First-principles data

Crystal & Symmetry & Case & Method & Remark & Result & experiment \\
\hline
Cd4S3Se & R3m & - & DFT (PBE) & - & unit-cell parameter a 4.244 Å; cell parameter along the c axis 41.63 Å & - \\
copper & - & (111) facet, 22.6 Å film & BLYP & - & WF 4.5 eV & work function 4.94 eV (fcc, single crystal, (111) face, photoemission) \\
NaAg$_{2}$SbS$_{4}$ & I$\bar{4}$2m & (100) facet, 15.2 Å film & DFT-LDA & - & E$_{vac}$ − E$_{CBM}$ 4.8 eV & - \\
Sr$_{3}$CrN$_{3}$ & P6$_{3}$/m & (0001) facet, 10.5 Å film & DFT (PBE) & doubtful & mean distance to the closest neighbouring atom 2.113 Å; film thickness t from the outermost nuclear positions 7.829 Å; separation of the closest pair of atoms 1.726 Å & - \\
Pt$_{3}$SSe$_{5}$ & - & P replacing S (PS) in a sheet, 1 in 4 & DFT (PBEsol) & - & total magnetic moment per cell 1 μB; maximum spin magnetic moment on a single atom 0.188 μB & - \\
rock-salt LiCl & Fm-3m & (110) surface, 5.4 Å film & DFT (PBEsol) & - & E$_{vac}$ − E$_{CBM}$ 1.7 eV & - \\
tungsten mononitride & P6$_{3}$mc & - & r2SCAN meta-GGA & - & atomic volume 12 Å^3/atom & WN (P-6m2): volume 10.23 Å³/atom (diffraction) \\
CuPt-ordered Ga$_{2}$PAs & R3m & (11$\bar{2}$0) facet, 8.0 Å film & PBE+D3 & doubtful: it includes the strain energy of another functional's geometry & surface energy σ 0.8 J m⁻² & - \\